{"compound": "TaNbO5 (tantalum niobium oxide)", "space_group": "P2/m", "method": "DFT (LDA)", "remark": "doubtful: it includes the strain energy of another functional's geometry", "E_f [eV atom⁻¹]": -3.1}
{"compound": "GaBNSb", "space_group": "R3m", "system": "(11-20) surface, 3.5 Å film", "method": "DFT-PBEsol", "average nearest-neighbor distance ⟨dNN⟩ [Å]": 1.730, "film thickness measured between the outermost atomic centers [Å]": 2.640, "smallest interatomic separation [Å]": 1.400}
{"compound": "arsenic anhydride", "space_group": "Fdd2", "system": "neutral vacant O site (site 3 of 3), O-rich environment, 28 atoms per supercell", "method": "DFT-PBE", "remark": "doubtful: it includes the strain energy of another functional's geometry", "defect formation energy [eV]": 1.8}
{"compound": "SnGe3 (tin germanide)", "space_group": "P3m1", "method": "DFT-PBEsol", "near-Fermi-level density of states (DOS, window half-width ≈ 0.2 eV) [states/eV per atom]": 0.087}
{"compound": "CdI2-type iron diiodide", "system": "atomically thin sheet, 3L", "method": "r2SCAN+rVV10", "remark": "not the ground state", "theoretical energy gap [eV]": 0.0}
{"compound": "intermetallic CaLi2", "space_group": "I4/mmm", "method": "DFT-PBE", "remark": "doubtful: it includes the strain energy of another functional's geometry", "E_f [eV atom⁻¹]": 0.0, "observed": "CaLi2 (P63/mmc): formation enthalpy -8.1 kJ/mol, or -0.028 eV per atom (by solution calorimetry)"}
{"compound": "BN", "space_group": "P-6m2", "system": "sheet, 1 layer", "method": "PW91", "theoretical energy gap [eV]": 4.7, "observed": "BN (P-6m2): optical gap 5.83 eV (film, 1 layer, UV-vis absorption)"}
{"compound": "Zn2SeTe", "space_group": "R3m", "method": "RPBE+U", "theoretical max. energy gap near EF [eV]": 0.995, "theoretical highest occupied to lowest unoccupied eigenvalue gap [eV]": 0.995, "observed": "ZnSe0.5Te0.5 (alloy, F-43m): band gap 2.12 eV"}
{"compound": "HgZnS2 (mercury zinc sulfide)", "space_group": "P3m1", "system": "(11-20) face, 3.9 Å thick film", "method": "HSEsol", "EA [eV]": 3.5}
{"compound": "BaSr2Ti3O9 (barium strontium titanium oxide)", "space_group": "P-3m1", "method": "DFT-HSE06", "theoretical max. energy gap near EF [eV]": 3.255, "theoretical highest occupied to lowest unoccupied eigenvalue gap [eV]": 3.255}
{"compound": "wurtzite cadmium monosulfide", "space_group": "P63mc", "method": "PBE0@PBE", "theoretical minimum vertical band gap [eV]": 2.683, "observed": "band gap 2.41 eV (wurtzite, direct)"}
{"compound": "Ba2ZrTiO6", "space_group": "Pmm2", "system": "In substituting for Ti, 1 in 4", "method": "DFT-HSE06", "remark": "doubtful: the moment doesn't fit the electron count, so bands are partly filled on this k-mesh", "theoretical max. energy gap near EF [eV]": 4.165, "theoretical highest occupied to lowest unoccupied eigenvalue gap [eV]": 0.000, "total magnetic moment per cell [μ_B]": 0.500, "largest local magnetic moment (spin contribution) [μ_B]": 0.081, "observed": "undoped Ba2ZrTiO6 (alloy, Pm-3m): band gap 3.3 eV (diffuse reflectance)"}
{"compound": "bcc elemental potassium", "method": "DFT-PBEsol", "near-Fermi-level density of states (DOS, window half-width ≈ 0.2 eV) [states/eV per atom]": 0.724, "average Fermi velocity [10⁵ m/s]": 8.386}
{"compound": "Ni2ZnCu", "space_group": "Fm-3m", "system": "(110) surface, 6.0 Å film", "method": "DFT-PBE", "work function φ [eV]": 4.9}
{"compound": "corundum-type dititanium trioxide(0001)", "space_group": "R-3c", "system": "9.3 Å thick film", "method": "DFT-PBE", "work function φ [eV]": 3.2, "observed": "Ti2O3 (R-3c): work function 3.9 eV (single crystal, (10-12) face, UHV cleaved)"}
{"compound": "SrAgSF", "space_group": "P4/nmm", "system": "(100) surface, 8.1 Å film", "method": "DFT-r2SCAN", "EA [eV]": 2.7}